fluorite PrO₂ (pressure: 8 GPa) was studied in HSE03, where its calculated energy gap equals 0.00 eV. Measurements on PrO2 (fluorite, Fm-3m) at ambient pressure find a band gap of 2.0 eV (powder, diffuse reflectance).
211 MAX phase Nb₂AlC ((112̄0) biaxial strain, ε∥ = +2%, ε⊥ = 0) was studied in DFT (PBEsol), where its density of states N(E) averaged over approximately EF ± 0.2 eV equals 0.418 states/eV per atom, its strain-induced change in total energy equals 14.53 meV/atom and its mean in-plane stress σ∥ (positive = tensile) equals 7.915 GPa.
In₂TeSe (R3m, rhombohedral) was studied in PBE+D3(BJ), where its volume equals 31.9 Å3/atom.
Within MACE-MPA-0 (machine-learned potential), Sc2O2Se (I4/mmm) is found to have an E_f of -2.98 eV per atom.
AlCu (R-3m) was studied in DFT (PBEsol), where its theoretical density equals 5.640 g/cm^3, its mean nearest-neighbour distance equals 2.581 Å, its a equals 2.750 Å, its c lattice constant equals 12.21 Å and its shortest Cu nearest-neighbor distance equals 2.581 Å. Experiment gives AlCu (η, C2/m) a density of 5.31 g/cm³.
fcc Ni was studied in DFT (PBEsol), where its bulk elastic modulus equals 227 GPa. Experimentally, it has a bulk modulus of 188 GPa (fcc, 0 K).
Within SevenNet-0 (machine-learned potential), a 2D sheet of GeS (uniaxial ε = +1.5% along the shortest lattice translation) is found to have a wavenumber of the lowest-lying optical phonon at the Brillouin zone centre (negative if imaginary) of 59.21 cm-1.
Within DFT (r2SCAN), ZrHfTa2Si2 (Amm2) (at 6 GPa) is found to have a calculated energy gap of 0.00 eV.